Relaxed structures from a DFT study of Si on O's site in LaAlO3 (R-3c)

They can include metastable forms and reference structures, such as a clean host or a free molecule. Learned potentials proposed many of the starting structures, and made any amorphous part.

A periodic cell (Al16La16O47Si, charge +2), relaxed in r2SCAN with forces of up to 0.19 eV/Å left:
80
Lattice="-5.3688 3.0997 8.7405 -5.3688 -3.0997 -8.7405 0 -6.1993 8.7405" pbc="T T T"
La -5.604 -3.13 -5.537
O -4.111 -2.217 -3.545
O -5.23 -4.686 -3.291
O -6.823 -2.497 -3.292
Al -5.382 -3.156 -2.231
O -5.452 -1.539 -1.192
La -5.401 -6.205 -1.067
O -6.635 -3.992 -1.093
O -3.939 -3.745 -1.146
La -8.031 -1.579 -1.072
La -2.711 -1.555 -1.074
Al -2.701 -4.646 0.025
Al -5.384 -0.002 0.003
Al -0.014 -0.002 0.008
O -6.803 -5.624 1.039
O -4.144 -5.291 1.021
O -4.104 -0.888 1.039
O -1.422 -0.708 1.046
O -7.857 -3.168 1.095
La -5.379 -3.108 1.057
O -2.607 -3.094 1.105
O -9.476 -0.953 1.099
O -5.193 -7.79 1.222
O -6.816 -0.695 1.153
Al -2.73 -1.522 2.142
Al -5.385 -6.136 2.182
Al -8.096 -1.716 2.162
O -5.599 -4.502 3.14
La -2.659 -4.421 3.222
O -9.378 -2.615 3.163
La -5.303 0.011 3.233
O -2.772 0.059 3.193
O -3.956 -6.462 3.339
La -8.065 -4.684 3.264
O -4.017 -2.312 3.281
O -1.346 -2.211 3.278
O -6.626 -7.014 3.35
O -6.715 -2.124 3.378
Si -8.347 0.015 4.057
Al -2.656 -7.17 4.275
Al -10.722 -3.103 4.367
Al -5.378 -3.097 4.36
Al -2.709 1.547 4.38
O -7.018 0.388 5.153
O -4.052 -4.039 5.362
O -4.193 0.803 5.382
La -5.434 -6.153 5.456
O -9.421 -4.023 5.494
O -6.719 -3.957 5.491
O -1.386 -3.765 5.47
La -2.7 -1.571 5.494
O -7.99 -6.299 5.557
O -5.245 -1.661 5.583
O -2.461 -6.206 5.675
La -7.986 -1.933 5.711
Al -8.063 -4.767 6.624
Al -2.679 -4.612 6.575
Al -5.348 -0.074 6.581
O -5.599 1.566 7.505
O -2.866 -3.045 7.585
O -9.354 -5.569 7.699
O -4.002 -5.453 7.669
O -6.684 -5.371 7.713
O -8.175 -3.187 7.73
La -5.354 -3.151 7.699
O -6.663 -0.877 7.664
O -3.956 -0.602 7.692
O -1.286 -5.21 7.758
Al -2.684 -1.56 8.73
La -8.064 -4.629 9.847
La -2.717 -4.627 9.809
O -6.784 -2.411 9.837
O -4.101 -2.237 9.81
La -5.378 -0.033 9.831
O -5.285 -4.664 9.887
Al -5.367 -3.057 10.939
O -3.944 -3.736 12.028
O -5.517 -1.519 12.014
O -6.571 -3.835 12.08
La -5.295 -3.051 14.223

A periodic cell (Al16La16O47Si, charge +2), relaxed in r2SCAN with forces of up to 0.15 eV/Å left:
80
Lattice="-5.3688 3.0997 8.7405 -5.3688 -3.0997 -8.7405 0 -6.1993 8.7405" pbc="T T T"
La -5.379 -3.086 -5.466
O -5.275 -4.508 -3.428
O -6.871 -2.326 -3.146
O -4.296 -1.921 -3.115
Al -5.425 -3.069 -2.166
O -3.955 -3.825 -1.194
La -5.424 -6.214 -1.086
O -6.65 -4.085 -1.142
La -8.089 -1.571 -1.118
La -2.735 -1.558 -1.047
O -5.562 -1.65 -0.897
Al -5.397 -0.006 -0.012
Al -0.015 -0.012 -0.008
O -8.041 -3.031 0.877
O -5.348 -7.682 1.007
O -2.583 -3.082 0.997
O -4.12 -5.284 1.062
La -5.376 -3.147 1.056
O -3.974 -0.813 1.062
O -1.342 -0.693 1.089
O -6.799 -5.408 1.186
O -9.415 -0.749 1.226
O -6.769 -0.598 1.206
Al -7.998 -1.703 2.113
Al -2.57 -1.605 2.14
Al -5.396 -6.167 2.188
O -6.646 -2.57 3.056
La -4.95 -0.098 3.112
O -4.004 -6.861 3.162
La -2.706 -4.569 3.222
O -9.293 -2.5 3.249
O -3.92 -2.427 3.228
O -1.223 -2.389 3.156
O -6.662 -7.075 3.291
La -8.05 -4.686 3.253
O -5.378 -4.724 3.399
O -2.563 -0.097 3.352
Si -7.414 0.204 3.774
Al -5.385 -3.095 4.337
Al -8.05 -7.745 4.375
Al -0.008 -3.108 4.363
Al -3.106 -7.4 4.564
O -2.55 -5.968 5.315
O -5.386 -1.496 5.307
O -8.081 -6.141 5.379
O -4.168 0.885 5.407
La -5.566 -6.061 5.512
O -9.499 -3.89 5.541
O -6.803 -3.797 5.487
O -4.105 -3.81 5.549
O -1.404 -3.649 5.519
La -2.672 -1.557 5.481
O -7.028 0.686 5.485
La -8.114 -1.742 5.589
Al -5.386 -0.068 6.509
Al -8.121 -4.678 6.57
Al -2.709 -4.614 6.554
O -4.029 -5.595 7.544
O -3.973 -0.822 7.505
O -9.387 -5.569 7.629
O -6.732 -5.423 7.618
O -1.319 -5.435 7.577
La -5.347 -3.11 7.638
O -6.636 -0.962 7.636
O -8.158 -3.163 7.71
O -5.455 1.454 7.676
O -2.767 -3.204 7.787
Al -8.06 -1.563 8.739
Al -2.7 -1.565 8.714
O -5.237 -4.592 9.694
La -2.627 -4.651 9.793
La -8.107 -4.631 9.761
O -4.112 -2.151 9.846
La -5.356 -0.003 9.788
O -6.813 -2.434 9.947
Al -5.32 -3.132 10.864
O -3.955 -3.92 11.898
O -6.751 -4.462 11.969
O -5.498 -1.756 12.159
La -5.372 -3.116 14.216

A periodic cell (Al16La16O47Si, charge +2), relaxed in r2SCAN with forces of up to 0.24 eV/Å left:
80
Lattice="-5.3688 3.0997 8.7405 -5.3688 -3.0997 -8.7405 0 -6.1993 8.7405" pbc="T T T"
La -5.447 -3.099 -5.465
Al -8.013 -1.551 -4.349
O -5.164 -4.621 -3.394
O -6.714 -2.383 -3.292
O -4.057 -2.081 -3.189
Al -5.352 -3.098 -2.206
O -6.69 -4.05 -1.248
La -5.36 -6.204 -1.1
O -4.026 -3.782 -1.075
La -8.058 -1.563 -1.115
La -2.693 -1.54 -1.079
O -5.598 -1.561 -0.921
Al -8.014 -4.676 -0.024
Al -10.723 -0.013 0.005
O -6.671 -5.571 0.974
O -7.722 -3.115 0.953
O -2.57 -3.083 1.048
O -9.432 -1.043 0.98
O -3.997 -5.329 1.118
La -5.295 -3.162 1.088
O -4.059 -0.818 1.055
O -1.344 -0.726 1.093
O -5.163 -7.79 1.199
O -7.009 -0.398 1.84
Al -5.357 -6.166 2.197
Al -8.158 -1.925 2.161
Al -2.64 -1.558 2.152
O -9.439 -2.753 3.072
O -6.708 -7.018 3.246
O -5.559 -4.59 3.199
La -2.65 -4.561 3.245
O -4.021 -2.351 3.197
La -8.023 -4.749 3.298
O -1.331 -2.289 3.293
Si -7.977 0 3.264
La -5.043 -0.011 3.272
O -2.662 -0.006 3.272
O -6.769 -2.398 3.382
O -4.079 -6.554 3.477
Al -2.791 -7.382 4.38
Al -5.356 -3.123 4.357
O -7.007 0.386 4.687
O -3.965 -3.99 5.335
O -9.367 -3.982 5.421
O -7.943 -6.225 5.495
La -5.424 -6.151 5.466
La -8.053 -1.746 5.496
O -5.186 -1.585 5.485
La -2.616 -1.598 5.459
O -4.059 0.808 5.489
O -2.361 -6.198 5.599
O -6.638 -3.89 5.602
O -1.301 -3.746 5.56
Al -8.048 -4.693 6.6
Al -2.647 -4.631 6.565
Al -5.269 -0.086 6.597
O -4.026 -5.507 7.531
O -6.751 -0.788 7.462
O -5.606 1.558 7.451
O -9.401 -5.521 7.614
O -8.179 -3.102 7.635
La -5.343 -3.103 7.641
O -2.883 -3.1 7.635
O -6.752 -5.419 7.816
O -1.324 -5.254 7.794
O -4.022 -0.69 7.759
Al -5.273 -6.121 8.689
Al -8.045 -1.514 8.677
O -6.638 -2.319 9.673
O -5.195 -4.626 9.804
La -2.622 -4.612 9.823
La -8.052 -4.458 9.774
La -5.423 -0.06 9.817
O -3.962 -2.225 9.942
Al -5.358 -3.088 10.924
O -6.78 -3.793 11.903
O -4.026 -3.861 12.087
O -5.548 -1.615 12.07
Al -5.354 -0.044 13.083
La -5.297 -3.051 14.188

A periodic cell (Al16La16O47Si, charge +4), relaxed in r2SCAN with forces of up to 0.16 eV/Å left:
80
Lattice="-5.3688 3.0997 8.7405 -5.3688 -3.0997 -8.7405 0 -6.1993 8.7405" pbc="T T T"
La -5.446 -3.084 -5.469
O -5.231 -4.589 -3.369
O -6.73 -2.342 -3.255
O -4.11 -2.118 -3.157
Al -5.4 -3.069 -2.165
O -6.697 -4.021 -1.183
La -8.088 -1.554 -1.151
La -5.435 -6.189 -1.12
O -4.033 -3.767 -1.062
La -2.694 -1.53 -1.054
O -5.62 -1.544 -0.928
Al -2.713 -4.633 -0.011
Al -0.039 -0.029 -0.026
O -6.737 -5.575 1.015
O -9.522 -1.021 0.972
O -4.073 -5.334 1.117
O -7.737 -3.143 1.057
La -5.301 -3.131 1.052
O -2.608 -3.109 1.068
O -4.083 -0.836 1.116
O -1.398 -0.719 1.072
O -5.241 -7.799 1.151
O -6.987 -0.382 1.409
Al -8.312 -1.827 1.999
Al -5.39 -6.169 2.195
Al -2.629 -1.59 2.152
Si -7.486 0.028 3.037
O -9.425 -2.6 3.146
O -5.604 -4.482 3.208
O -4.022 -2.375 3.25
O -6.68 -6.994 3.274
La -8.073 -4.742 3.281
La -2.704 -4.592 3.281
O -1.32 -2.325 3.257
O -2.585 -0.01 3.3
O -4.018 -6.771 3.386
O -6.935 -1.589 3.398
La -4.852 -0.014 3.36
Al -7.976 -7.698 4.404
Al -2.831 -7.585 4.55
Al -5.296 -3.109 4.45
O -6.854 0.545 5.276
O -2.401 -6.139 5.44
O -9.447 -3.963 5.418
O -4.048 -4.025 5.412
O -6.762 -3.718 5.439
O -7.951 -6.163 5.456
La -5.439 -6.159 5.508
O -1.374 -3.711 5.534
O -5.157 -1.567 5.476
La -2.601 -1.567 5.524
O -4.023 0.86 5.483
La -8.142 -1.597 5.59
Al -8.068 -4.629 6.517
Al -5.39 -0.028 6.531
Al -2.677 -4.646 6.554
O -5.592 1.559 7.525
O -3.988 -5.586 7.559
O -9.389 -5.518 7.606
O -8.222 -3.075 7.614
La -5.358 -3.083 7.639
O -6.703 -0.886 7.609
O -6.693 -5.298 7.67
O -1.321 -5.286 7.705
O -2.885 -3.106 7.652
O -4.011 -0.639 7.714
Al -5.343 -6.122 8.738
Al -2.683 -1.558 8.731
La -8.206 -4.468 9.597
O -5.137 -4.59 9.753
La -2.618 -4.631 9.774
O -6.768 -2.444 9.826
La -5.491 -0.069 9.761
O -4.048 -2.151 9.908
Al -5.314 -3.119 10.846
O -6.855 -4.576 11.828
O -4.012 -3.85 12.041
O -5.636 -1.763 12.102
Al -5.396 -0.039 13.091
La -5.322 -3.071 14.243

A periodic cell (Al16La16O47Si, charge +4), relaxed in r2SCAN with forces of up to 0.19 eV/Å left:
80
Lattice="-5.3688 3.0997 8.7405 -5.3688 -3.0997 -8.7405 0 -6.1993 8.7405" pbc="T T T"
La -5.446 -3.084 -5.466
O -5.235 -4.596 -3.362
O -6.741 -2.352 -3.236
O -4.12 -2.132 -3.187
Al -5.398 -3.074 -2.163
O -6.684 -4.031 -1.165
La -5.441 -6.189 -1.122
O -4.02 -3.756 -1.073
La -8.087 -1.553 -1.139
La -2.688 -1.53 -1.056
O -5.611 -1.543 -0.936
Al -2.717 -4.624 -0.011
Al -0.039 -0.032 -0.014
O -6.755 -5.587 1.038
O -9.545 -1.037 1.008
O -4.091 -5.331 1.097
O -7.737 -3.151 1.062
La -5.299 -3.13 1.05
O -2.623 -3.105 1.075
O -4.106 -0.838 1.143
O -1.421 -0.708 1.069
O -5.248 -7.803 1.153
O -6.988 -0.368 1.328
Al -8.338 -1.862 2.01
Al -5.391 -6.173 2.199
Al -2.638 -1.586 2.161
Si -7.506 0.044 2.924
O -5.591 -4.488 3.211
O -9.414 -2.625 3.176
O -1.308 -2.325 3.247
O -6.665 -7.004 3.295
La -8.071 -4.76 3.289
La -2.707 -4.596 3.288
O -4.018 -2.381 3.274
O -2.587 -0.016 3.314
O -3.994 -6.774 3.368
O -6.954 -1.536 3.357
La -4.863 -0.025 3.401
Al -7.976 -7.706 4.413
Al -0.032 -3.147 4.361
Al -5.291 -3.123 4.463
Al -2.811 -7.602 4.552
O -2.418 -6.132 5.431
O -9.47 -3.975 5.443
O -4.068 -4.028 5.444
O -6.787 -3.706 5.408
O -6.854 0.597 5.378
O -7.953 -6.167 5.457
La -5.429 -6.172 5.517
O -1.396 -3.705 5.528
O -5.184 -1.56 5.472
La -2.603 -1.564 5.536
O -4.027 0.863 5.495
La -8.128 -1.577 5.578
Al -8.067 -4.626 6.508
Al -2.68 -4.65 6.562
Al -5.396 -0.02 6.552
O -3.971 -5.599 7.58
O -9.371 -5.526 7.626
O -6.675 -5.281 7.642
O -8.218 -3.065 7.605
La -5.357 -3.085 7.645
O -6.689 -0.894 7.637
O -5.568 1.556 7.565
O -1.305 -5.291 7.689
O -2.879 -3.113 7.664
O -3.999 -0.647 7.707
Al -5.354 -6.123 8.748
Al -2.684 -1.565 8.74
La -8.224 -4.437 9.574
O -5.143 -4.578 9.744
La -2.628 -4.643 9.778
O -6.786 -2.443 9.847
La -5.509 -0.079 9.767
O -4.062 -2.145 9.91
Al -5.317 -3.123 10.852
O -6.832 -4.605 11.835
O -4.004 -3.859 12.035
O -5.639 -1.778 12.117
La -5.329 -3.078 14.26

A periodic cell (Al16La16O47Si, charge +4), relaxed in r2SCAN with forces of up to 0.20 eV/Å left:
80
Lattice="-5.3688 3.0997 8.7405 -5.3688 -3.0997 -8.7405 0 -6.1993 8.7405" pbc="T T T"
La -5.567 -3.176 -5.371
Al -2.689 -1.454 -4.066
O -5.292 -4.58 -3.391
O -6.708 -2.253 -3.201
O -4.033 -2.158 -3.095
Al -5.376 -3.085 -2.144
La -5.434 -6.156 -1.162
O -6.706 -4.006 -1.18
La -8.051 -1.549 -1.174
O -4.037 -3.893 -1.113
La -2.692 -1.526 -0.985
O -5.504 -1.612 -0.833
Al -2.684 -4.555 -0.03
O -8.066 -2.954 0.814
O -5.445 -7.608 0.887
O -2.699 -3.014 1.014
O -4.008 -5.385 1.109
La -5.331 -3.162 1.079
O -6.725 -5.273 1.186
O -4.055 -0.68 1.178
O -1.318 -0.692 1.163
O -9.223 -0.414 1.564
O -6.893 -0.419 1.571
Al -5.412 -6.223 2.11
Al -8.053 -1.893 2.189
Al -2.683 -1.566 2.195
Si -8.073 0.352 2.747
O -3.856 -7.568 3.089
O -6.685 -7.083 3.22
La -2.685 -4.575 3.241
O -9.402 -2.584 3.163
O -6.7 -2.588 3.156
O -4.031 -2.416 3.238
O -1.335 -2.433 3.222
La -8.053 -4.768 3.286
O -5.206 -4.889 3.416
La -5.171 -0.076 3.367
O -2.687 -0.107 3.414
Al -5.364 -3.155 4.36
Al -2.685 1.534 4.381
O -2.698 -6.003 5.225
O -5.476 -1.475 5.345
O -8.069 -6.164 5.35
O -6.702 -3.881 5.449
La -5.408 -6.178 5.508
O -9.41 -3.862 5.469
O -1.342 -3.755 5.545
La -8.061 -1.586 5.506
La -2.676 -1.591 5.509
O -4.037 0.837 5.523
O -4.032 -3.741 5.554
O -6.705 0.966 5.655
Al -8.053 -4.662 6.452
Al -2.688 -4.646 6.54
Al -5.365 0.018 6.593
O -4.016 -5.56 7.542
O -1.354 -5.57 7.529
O -4.028 -0.916 7.537
O -9.373 -5.464 7.615
O -6.736 -5.484 7.604
La -5.304 -3.057 7.572
O -8.033 -3.038 7.555
O -6.698 -0.773 7.643
O -2.673 -3.216 7.801
O -5.205 1.492 7.907
Al -5.33 -6.129 8.735
Al -0.039 -6.128 8.735
Al -2.687 -1.549 8.724
La -8.05 -4.333 9.394
O -5.327 -4.507 9.626
La -2.686 -4.642 9.808
La -5.408 -0.055 9.815
O -6.736 -2.274 9.87
O -4.019 -2.182 9.917
Al -5.323 -3.122 10.847
O -6.905 -4.496 11.822
O -4.054 -3.996 11.949
O -5.518 -1.801 12.165
Al -5.376 -0.058 13.1
La -5.327 -3.075 14.256

A periodic cell (Al40La40O119Si, charge +4), relaxed in r2SCAN:
200
Lattice="-2.6844 -4.6495 13.1107 8.0532 7.7492 8.7405 -13.4219 1.5498 4.3702" pbc="T T T"
O 1.532 1.73 3.075
O -1.271 2.188 3.237
La -5.344 -0.006 3.287
O -2.722 -0.103 3.43
La -0.218 -0.065 3.384
Al -7.991 1.624 4.352
Al -2.703 1.554 4.395
O 2.712 3.297 5.246
O -2.662 3.176 5.357
O -4.082 0.906 5.517
La -5.341 3.107 5.472
La -0.07 3.119 5.549
O -6.79 0.843 5.574
O -1.382 0.82 5.557
O 1.314 0.951 5.61
O -11.926 1.128 5.954
O -9.6 1.168 5.955
Al -5.351 -0.011 6.564
Al -0.003 -0.004 6.598
Al -2.691 4.646 6.573
Al 2.683 4.664 6.577
Si -10.751 1.913 7.13
O -9.57 3.277 7.481
O -6.681 -0.894 7.62
O -1.315 -0.93 7.594
O -3.99 -0.839 7.576
O 1.364 3.718 7.573
O -6.747 3.762 7.582
O -4.03 3.767 7.594
O -1.332 3.81 7.6
O 4.045 3.774 7.564
La -7.848 1.483 7.745
La -2.694 1.543 7.669
La 5.351 6.204 7.666
O -0.069 1.45 7.813
O -5.36 1.451 7.798
O 2.652 6.087 7.841
Al -2.684 -1.56 8.734
Al -5.354 3.11 8.761
Al -0.001 3.102 8.759
Al -10.735 3.199 9.056
O -13.356 0.079 9.721
O -8.081 0.081 9.724
O -2.643 0.092 9.719
O 5.378 4.749 9.707
O -5.381 4.751 9.704
O 0.069 4.755 9.707
La -0.01 0.004 9.839
La -2.676 4.644 9.843
O -1.385 -2.297 9.88
O -6.729 -2.236 9.946
O -4.055 -2.19 9.901
La -10.731 -0.059 9.913
La -5.36 -0.017 9.867
O -6.721 2.423 9.911
O -4.035 2.411 9.916
O 1.326 2.384 9.909
O -1.359 2.475 9.924
La -7.978 4.674 9.917
La 2.679 4.651 9.864
O -1.359 7.042 9.921
O 4.022 7.057 9.924
O 6.74 7.095 9.927
O -9.416 2.448 10.011
O 1.316 7.143 9.969
Al -2.68 1.575 10.936
Al 5.352 6.18 10.934
Al -8.051 1.548 10.974
Al 2.688 1.572 10.956
Al -5.346 6.206 10.955
Al -0.009 6.209 10.95
La -2.749 -1.496 11.945
O -6.691 0.671 11.944
O -4.012 5.319 11.93
O -1.317 5.272 11.939
La -2.683 7.76 11.922
La -8.044 -1.548 12.025
O -0.016 -1.5 11.963
O -12.046 0.716 11.964
O -9.372 0.664 11.995
O -4.013 0.656 11.956
O 1.383 0.71 11.999
O -1.333 0.751 11.968
La -5.353 3.095 12.024
La 0 3.128 12.008
O -6.681 5.338 11.994
O 4.045 5.308 11.977
O 1.353 5.398 11.987
O -10.737 -1.638 12.133
O 2.659 3.035 12.147
O -5.36 -1.66 12.184
O -8.024 3.004 12.192
O -2.723 3.002 12.185
La -10.738 3.092 12.153
O -5.264 7.678 12.273
O -0.152 7.684 12.278
Al -2.73 -4.576 13.103
Al -10.731 -0.009 13.119
Al -5.375 0.011 13.127
Al 0.003 0.117 13.087
Al -8.061 4.647 13.134
Al -2.684 4.648 13.104
Al 2.694 4.65 13.121
O -2.663 6.349 13.945
O -2.722 -2.937 13.988
O -5.355 1.674 14.05
O -7.999 -2.994 14.062
O -10.719 1.623 14.128
O 0.005 1.664 14.093
O 2.71 6.288 14.097
La -10.719 -3.093 14.183
La -5.398 -3.098 14.209
O -12.089 -0.691 14.227
La -8.024 1.551 14.22
La -2.694 1.565 14.191
La 2.705 1.581 14.202
La -5.435 6.126 14.212
La 0.069 6.139 14.206
La 5.344 6.159 14.25
O -9.413 -0.717 14.29
O -1.326 -0.698 14.257
O -6.726 -0.638 14.284
O -4.049 -0.637 14.317
O 3.998 3.917 14.289
O -9.422 3.99 14.271
O -6.729 3.975 14.316
O -4.033 4.015 14.306
O -1.359 3.987 14.308
O 1.329 3.992 14.274
Al -13.42 -1.553 15.186
Al -2.736 -1.554 15.232
Al -8.039 -1.556 15.298
Al -5.366 3.082 15.314
Al 0.007 3.109 15.309
Al -2.684 7.419 15.316
O -9.346 -2.49 16.307
O -12.076 -2.361 16.348
O -6.662 -2.382 16.316
La -10.663 0.068 16.318
O -6.679 2.165 16.323
O -3.983 2.175 16.304
O -1.327 2.204 16.343
O 1.369 2.207 16.305
O -9.362 2.273 16.335
O -4.006 6.744 16.317
O -1.32 6.792 16.299
O -6.693 6.878 16.329
O -14.72 -2.41 16.363
La -5.381 -0.002 16.403
La 0.011 0.098 16.368
La -8.051 4.644 16.41
La 2.684 4.644 16.405
O -8.099 -0.104 16.542
La -2.679 4.527 16.45
O 5.301 4.533 16.524
O -2.557 -0.224 16.557
O -5.397 4.495 16.576
O 0.027 4.519 16.558
Al -2.666 1.504 17.506
Al 2.677 1.537 17.504
Al -8.035 1.558 17.495
Al -5.365 6.153 17.502
Al 0.002 6.159 17.505
La -13.416 -1.23 18.143
O -10.672 -1.392 18.366
O -7.994 3.2 18.439
O 2.708 3.21 18.411
O -2.687 3.163 18.462
O -4.033 0.841 18.625
La -5.368 3.071 18.603
La 0.007 3.094 18.615
O -1.361 5.507 18.644
O -12.109 0.832 18.65
O -6.723 0.834 18.654
O -9.396 0.946 18.671
O -1.354 0.877 18.69
O 1.333 0.932 18.685
O -4.043 5.482 18.672
O -6.734 5.558 18.66
Al -10.675 0.004 19.605
Al -8.051 4.63 19.674
Al -2.683 4.628 19.683
Al 2.677 4.638 19.669
O 4.04 3.759 20.647
O -9.378 3.678 20.699
O 1.365 3.735 20.702
O -6.691 3.803 20.698
O -4.001 3.754 20.719
O -1.329 3.784 20.712
La -5.37 6.19 20.741
La -8.028 1.553 20.77
La -2.679 1.555 20.774
O -10.852 1.328 20.949
O -5.391 1.46 20.89
Al -5.363 3.096 21.846
Al 0 3.1 21.876
O -5.342 4.719 22.823
La -8.071 4.65 22.922
O -6.732 2.445 23.016
O -9.409 2.415 23.07

A periodic cell (Al16La16O47Si, charge -1, atomic moments summing to 0.6 μB), relaxed in r2SCAN with forces of up to 0.22 eV/Å left:
80
Lattice="-5.3688 3.0997 8.7405 -5.3688 -3.0997 -8.7405 0 -6.1993 8.7405" pbc="T T T"
La -5.556 -3.113 -5.464
O -5.137 -4.596 -3.365
O -6.687 -2.384 -3.364
O -4.001 -2.029 -2.998
Al -5.351 -3.088 -2.194
O -6.743 -4.033 -1.266
La -5.352 -6.204 -1.095
La -8.04 -1.573 -1.134
O -5.582 -1.597 -1.051
La -2.675 -1.534 -1.061
O -4.066 -3.828 -1.009
Al -2.699 -4.651 -0.001
Al -5.388 -0.032 0.005
O -9.383 -1.11 0.781
O -6.667 -5.617 0.934
O -7.788 -3.239 1.018
O -3.984 -0.837 0.998
La -5.346 -3.108 1.087
O -2.573 -3.115 1.105
O -6.643 -0.815 1.134
O -5.132 -7.83 1.188
O -3.988 -5.387 1.168
O -1.317 -0.741 1.173
Al -8.09 -1.793 2.011
Al -5.356 -6.21 2.202
Al -2.711 -1.558 2.182
O -9.465 -2.666 3.014
O -6.762 -7.038 3.191
O -5.581 -4.619 3.204
O -4.083 -2.368 3.187
La -8.054 -4.673 3.276
La -2.683 -4.635 3.276
O -6.759 -2.356 3.332
Si -8.306 -0.005 3.268
La -5.392 0.005 3.285
O -2.844 0.004 3.265
O -1.406 -2.261 3.374
O -4.078 -6.656 3.526
Al -5.39 -3.113 4.342
Al -2.703 1.55 4.37
Al -2.673 -7.519 4.531
O -3.998 -3.944 5.344
O -9.352 -3.933 5.372
O -6.625 0.803 5.422
O -7.935 -6.204 5.465
La -5.401 -6.183 5.489
La -8.025 -1.603 5.524
O -5.253 -1.552 5.459
La -2.711 -1.557 5.453
O -3.981 0.82 5.543
O -2.434 -6.09 5.569
O -6.665 -3.837 5.56
O -1.293 -3.717 5.606
Al -8.063 -4.658 6.552
Al -2.682 -4.605 6.588
Al -5.382 0.025 6.554
O -9.438 -5.468 7.566
O -4.085 -5.489 7.572
O -8.195 -3.1 7.638
La -5.393 -3.104 7.645
O -2.93 -3.094 7.63
O -6.749 -0.828 7.578
O -5.59 1.601 7.584
O -6.749 -5.369 7.726
O -4.076 -0.695 7.735
O -1.378 -5.261 7.831
Al -2.679 -1.603 8.706
Al -5.355 3.073 8.743
O -6.67 -2.384 9.726
La -2.711 -4.655 9.84
La -8.023 -4.601 9.764
La -5.415 -0.038 9.799
O -5.265 -4.67 9.862
O -3.999 -2.281 9.929
Al -5.386 -3.089 10.952
O -6.736 -3.796 12.002
O -4.067 -3.818 12.111
O -5.574 -1.57 12.058
Al -5.356 -0.006 13.084
La -5.344 -3.094 14.202
